Computed values

| formula | symmetry | case | method | remark | result | experimental value |
|---|---|---|---|---|---|---|
| MgScInS4 | Imma | - | PET-OMAD-S (machine-learned potential) | - | E_f -1.34 eV atom⁻¹ | - |
| Ag2ScF5 | Immm | at 1.5 GPa | PBEsol | - | volume 13.9 Å^3/atom | - |
| monoclinic Hf₄Ta₂Nb₂Si₃Ge | C2, #5 | - | OFR2 | doubtful: it includes the strain energy of another functional's geometry | mixing enthalpy with respect to Immm Hf₂TaNbGe₂ and Immm Hf₂TaNbSi₂ -0.398 meV per atom | - |
| cubic Ta₃PtN | Pm3̄m, #221 | - | PBEsol | - | Voigt-Reuss-Hill Poisson ratio ν_VRH 0.336; polycrystalline longitudinal sound velocity 4.937 km/s; transverse sound velocity vt of the polycrystalline aggregate 2.455 km/s; θD from elastic constants 335.8 K | - |
| KNa4CuO2Se | P4/mmm | -1.5% uniaxial strain along [001] | PBEsol | - | total energy per atom referenced to zero strain 1.268 meV per atom; stress along the uniaxial loading direction (positive for tension) -1.349 GPa | - |
| trigonal Sr₃Ga₃Ge₂SbO₁₄ | P321, #150 | - | rVV10 | doubtful: it includes the strain energy of another functional's geometry | E_f -2.27 eV atom⁻¹ | - |
| orthorhombic SrCaMg₄In₂Sn₂ | Amm2, #38 | - | PBEsol | without LO-TO splitting | top zone-centre optical mode 256 1/cm | - |
| 3R-MoSe₂ | - | ε_[112̄0] = +1.5%, uniaxial | rev-vdW-DF2 | without LO-TO splitting | top zone-centre optical mode 340 1/cm | MoSe2 (bilayer, P63/mmc): highest zone-centre phonon = 354 cm⁻¹ (few layers, 2 layers, 4 K, near-resonant Raman) |
| hexagonal ZnS | - | - | PBEsol on HSE06 bands+SOC | - | electron mobility averaged over all directions at room temperature 434.6 cm²/Vs; μn (⊥ c, T = 300 K) 422.3 cm²/Vs; c-axis electron mobility μn (300 K) 459.0 cm²/Vs; μh (300 K, directional average) 37.03 cm²/Vs; hole drift mobility μp (⊥ c, T = 300 K) 41.39 cm²/Vs; hole mobility along the c axis at room temperature 28.30 cm²/Vs | ZnS (cubic, F-43m): hole mobility = 0.001 m²/(V s) (298 K); ZnS (phase not stated): hole mobility = 10 cm²/(V s) (single crystal, 300 K), hole mobility = 10 cm²/(V s) (300 K, high purity); ZnS (sphalerite, F-43m): electron mobility = 180 cm²/(V s) (298 K); ZnS (wurtzite, P63mc): electron mobility = 165 cm²/(V s) (along c, drift mobility); ZnS (α, wurtzite, P63mc): electron mobility = 165 cm²/(V s) (in the basal plane) |
| half-Heusler NaMgP | F4̄3m, #216 | - | LDA | - | E_f -0.57 eV atom⁻¹ | - |
| monoclinic Ag₂Li₂ZrO₄ | C2/m, #12 | - | PBEsol | - | average ε∞ 5.239; n_avg (long-wavelength limit, mean over directions) 2.289 | - |
| CaZnOSe | P63mc | - | r2SCAN | - | softest optical mode frequency at q = 0 (negative if unstable) 56.04 1/cm | - |